[hybrid DFT (HSE06)] Mg2CdZnO4 (Cm), neutral V_O (next to 2 Cd, 1 Mg and 1 Zn), 32-atom supercell: calculated width of the largest electronic gap close to EF = 2.040 eV, calculated energy separation between the highest filled and lowest empty states = 2.040 eV
[r²SCAN+rVV10] KAgZrF6 (P312), neutral H_i, 27-atom supercell: calculated width of the largest electronic gap close to EF = 3.167 eV, calculated energy separation between the highest filled and lowest empty states = 0.620 eV
[DFT-PBEsol] HfSnS3Se (P-1), As_S (site 1 of 3), 1 out of 12 (remark: doubtful: the moment doesn't fit the electron count, so bands are partly filled on this k-mesh): calculated width of the largest electronic gap close to EF = 0.375 eV, calculated energy separation between the highest filled and lowest empty states = 0.000 eV
[DFT (LDA)] CsK2Br3 (P-3m1), neutral V_Cs, 24-atom supercell (remark: doubtful: the moment doesn't fit the electron count, so bands are partly filled on this k-mesh): calculated width of the largest electronic gap close to EF = 4.047 eV, calculated energy separation between the highest filled and lowest empty states = 0.000 eV
[r²SCAN50] PbB4O7 (Pmn21), Ga_Pb, 1 out of 4: calculated width of the largest electronic gap close to EF = 5.448 eV, calculated energy separation between the highest filled and lowest empty states = 5.448 eV, total magnetic moment per cell = 1 μ_B, maximum site-projected spin moment = 0.267 μ_B
[hybrid DFT (HSE06)] ZnGaAlS4 (I-4), Hg_Zn, 1 out of 5: calculated width of the largest electronic gap close to EF = 3.687 eV, calculated energy separation between the highest filled and lowest empty states = 3.687 eV
[BLYP] Pb6SSe3Te2 (P4mm), neutral Se-on-Te antisite (site 1 of 2), 24-atom cell: calculated width of the largest electronic gap close to EF = 0.529 eV, calculated energy separation between the highest filled and lowest empty states = 0.529 eV
[DD-RSH-CAM] SnPt3S4Se4 (P-3m1), neutral Pt_S (site 1 of 2), 36-atom supercell: calculated width of the largest electronic gap close to EF = 0.833 eV, calculated energy separation between the highest filled and lowest empty states = 0.833 eV
[DD-r²SCANH] Mg3Cd3Zn2S8 (P-4): calculated width of the largest electronic gap close to EF = 3.915 eV, calculated energy separation between the highest filled and lowest empty states = 3.915 eV
[TM] Be2Zn4SSe5 (P3m1): calculated width of the largest electronic gap close to EF = 1.951 eV, calculated energy separation between the highest filled and lowest empty states = 1.951 eV
[HSEsol] β-GaSe (P63/mmc): calculated width of the largest electronic gap close to EF = 1.794 eV, calculated energy separation between the highest filled and lowest empty states = 1.794 eV; vs lab value: band gap 2.04 eV (hexagonal)
[GW (G0W0@r²SCAN)] Ba2TiSnO6 (Fm-3m): calculated width of the largest electronic gap close to EF = 4.884 eV, calculated energy separation between the highest filled and lowest empty states = 4.884 eV
[hybrid DFT (HSE06)] Ba2LaRuO6 (R-3), W_Ru, 1 out of 4 (remark: not the ground state): calculated width of the largest electronic gap close to EF = 1.866 eV, calculated energy separation between the highest filled and lowest empty states = 0.000 eV, total magnetic moment per cell = 8 μ_B, maximum site-projected spin moment = 2.000 μ_B
[RS-DDH] RaHfO3 (Pm-3m): calculated width of the largest electronic gap close to EF = 5.565 eV, calculated energy separation between the highest filled and lowest empty states = 5.565 eV
[hybrid DFT (HSE06)] rutile SnO2 (P42/mnm), Ir_Sn, 1 out of 8: calculated width of the largest electronic gap close to EF = 1.750 eV, calculated energy separation between the highest filled and lowest empty states = 1.750 eV, total magnetic moment per cell = 1 μ_B, maximum site-projected spin moment = 0.603 μ_B; vs lab value: undoped SnO2 (rutile, P42/mnm): band gap 3.8 eV (powder, UV-vis-NIR diffuse reflectance)
[r²SCAN+rVV10] In5NP4 (I-4), neutral V_In (next to 1 N), 30-atom supercell: calculated width of the largest electronic gap close to EF = 0.294 eV, calculated energy separation between the highest filled and lowest empty states = 0.000 eV
[DFT-PBEsol] Cd5ZnS4Se2 (Pmm2), neutral S vacancy (site 2 of 3), 24-atom cell: calculated width of the largest electronic gap close to EF = 0.959 eV, calculated energy separation between the highest filled and lowest empty states = 0.959 eV
[MGGAC] Al7As5Sb2 (Cm), neutral Cu interstitial, 28-atom cell: calculated width of the largest electronic gap close to EF = 0.544 eV, calculated energy separation between the highest filled and lowest empty states = 0.000 eV
[hybrid DFT (HSE06)] AlPS3Se (P1), Cl_S (site 2 of 3), 1 out of 18: calculated width of the largest electronic gap close to EF = 1.448 eV, calculated energy separation between the highest filled and lowest empty states = 1.448 eV, total magnetic moment per cell = 1 μ_B, maximum site-projected spin moment = 0.256 μ_B
[rVV10] Hf3S5Te (P31m): calculated width of the largest electronic gap close to EF = 0.757 eV, calculated energy separation between the highest filled and lowest empty states = 0.757 eV
[r²SCAN50] HgCoC4N4S4 (I-4): calculated width of the largest electronic gap close to EF = 6.601 eV, calculated energy separation between the highest filled and lowest empty states = 6.601 eV, maximum site-projected spin moment = 2.716 μ_B
[PBE0] InGa5Sb6 (R3): calculated width of the largest electronic gap close to EF = 1.134 eV, calculated energy separation between the highest filled and lowest empty states = 1.134 eV
[hybrid DFT (HSE06)] Ag2CdSiSe2Te2 (C2), Bi substituting for Si, 1 in 4 (remark: doubtful: a missing or small moment may come from starting with too little spin, or none): calculated width of the largest electronic gap close to EF = 0.791 eV, calculated energy separation between the highest filled and lowest empty states = 0.000 eV
[DD-RSH-CAM] orthorhombic Ba2In2O5, Se_O (site 2 of 3), 1 out of 20: calculated width of the largest electronic gap close to EF = 3.015 eV, calculated energy separation between the highest filled and lowest empty states = 3.015 eV; vs lab value: Ba2In2O5 (Ima2): optical gap 2.94 eV (at an unstated temperature, by diffuse reflectance spectroscopy, on a polycrystal)
[DFT (r2SCAN)] Al2Se3 (I41md), neutral V_Al, 30-atom supercell: calculated width of the largest electronic gap close to EF = 1.579 eV, calculated energy separation between the highest filled and lowest empty states = 0.000 eV; vs lab value: undoped Al2Se3 (α): band gap 3.1 eV
[SCAN0] TlMnSbI6 (P312): calculated width of the largest electronic gap close to EF = 3.507 eV, calculated energy separation between the highest filled and lowest empty states = 3.507 eV, maximum site-projected spin moment = 4.585 μ_B
[r²SCAN+rVV10] LaCu2BiO2Te2 (P4mm), Sn_Bi, 1 out of 4: calculated width of the largest electronic gap close to EF = 0.573 eV, calculated energy separation between the highest filled and lowest empty states = 0.000 eV
[HSE06+D3(BJ)] Bi2Sb4S2Te7 (P3m1), neutral Sb_S (6-fold site), 45-atom supercell: calculated width of the largest electronic gap close to EF = 0.434 eV
[HISS] HfZrS2Te2, neutral V_Zr in a sheet, 36-atom supercell (remark: doubtful): calculated width of the largest electronic gap close to EF = 0.549 eV, calculated energy separation between the highest filled and lowest empty states = 0.549 eV, total magnetic moment per cell = 2 μ_B
[r²SCAN+rVV10] NbVCo2Ge2 (Pm), Fe_Co (site 1 of 8), 1 out of 16: calculated width of the largest electronic gap close to EF = 0.574 eV, calculated energy separation between the highest filled and lowest empty states = 0.022 eV
[hybrid DFT (HSE06)] Tl3PO4 (P63), Si_P, 1 out of 4: calculated width of the largest electronic gap close to EF = 3.263 eV, calculated energy separation between the highest filled and lowest empty states = 0.000 eV
[DD-RSH-CAM] AgAlSnSe4 (I-4), I_Se, 1 out of 20: calculated width of the largest electronic gap close to EF = 1.194 eV, calculated energy separation between the highest filled and lowest empty states = 0.897 eV, total magnetic moment per cell = 1 μ_B, maximum site-projected spin moment = 0.194 μ_B; vs lab value: undoped AgAlSnSe4 (tetragonal): band gap 1.85 eV